First-principles data

monoclinic TiTaAl₂ (space group C2/m, #12), +1.5% [010] uniaxial strain | r2SCAN+SOC | density of states within about 0.4 eV of the Fermi level 0.573 states/eV per atom
rutile NiF2 (space group P42/mnm) | hybrid DFT (HSE06) | computed smallest direct gap 5.957 eV | largest spin moment on one atom 1.766 μB [expt.: band gap 9.0 eV, ordered moment 2 μB (rutile, for Ni)]
monoclinic SnSi₅Ge₆ (space group C2, #5), +1% [010] uniaxial strain | DFT (PBE) | volume 23.4 Å³ per atom
cubic ZnTe (space group F4̄3m, #216) | Stillinger-Weber (force field) | volume 28.4 Å³ per atom [expt.: volume 28.08 Å³/atom (diffraction)]
trigonal GeZnO₂ (space group P3m1, #156) | DFT (r2SCAN) | formation energy -1.09 eV per atom
cubic perovskite PbSnO₃ | hybrid DFT (HSE06) | computed smallest direct gap 3.210 eV [expt.: PbSnO3 (Fd-3m): band gap 2.8 eV (powder, UV-vis diffuse reflectance)]
rock-salt VC (space group Fm3̄m, #225) | PET-OMAD-S (machine-learned potential) | bulk modulus 284 GPa
orthorhombic ordered In₀.₅Ga₀.₅N (space group Pmn2₁, #31), -1% [010] uniaxial strain | GFN1-xTB (tight binding) | energy relative to the unstrained cell 0.494 meV/atom | uniaxial stress, positive in tension -1.076 GPa
rhombohedral MoCu₅ (space group R3̄c, #167), ε_biax = +3% in the (0001) plane | DFT (LDA) | density of states within about 0.4 eV of the Fermi level 0.802 states/eV per atom | energy relative to the unstrained cell 19.77 meV/atom | mean in-plane stress, positive in tension 8.347 GPa
fluorite-type CoSi2 (space group Fm-3m) | MACE-MPA-0 (machine-learned potential) | bulk modulus 194 GPa [expt.: CoSi2 (Fm-3m): bulk modulus 158 GPa (298 K, 660 Å film on Si(100), from fitted C11 and C12, Brillouin scattering)]
rhombohedral ordered Sr₀.₅Ca₀.₅O (space group R3̄m, #166), -1.2% [0001] uniaxial strain | MACE-MPA-0 (machine-learned potential) | volume 15.7 Å³ per atom
CdGeAs2 (space group Aem2) | DFT (PBEsol) | energy relative to the I-42d order 30.40 meV/atom